We ran r²SCAN on Sr2Zn3Ga4Si in P-4m2 and found that its lattice parameter a is 4.320 Å, its unit-cell edge length c is 10.75 Å, its mass density is 5.613 g cm⁻³ and its mean nearest-neighbour distance is 2.705 Å. When orthorhombic LaTaN2O in Fmmm (+0.5% equibiaxial strain in (100)) is calculated with B3PW91, the calculated Eg (direct) is 2.013 eV. Experiment gives unstrained LaTaN2O (alloy, Imma) a band gap of 2.0 eV (optical measurement). We ran rVV10 on C14H12N2S4 in P-1 and found that its enthalpy of formation is 0.0 eV per atom. When BaSrMg5Cu5 in Pmmm is calculated with r²SCAN, the enthalpy of formation is 0.0 eV per atom.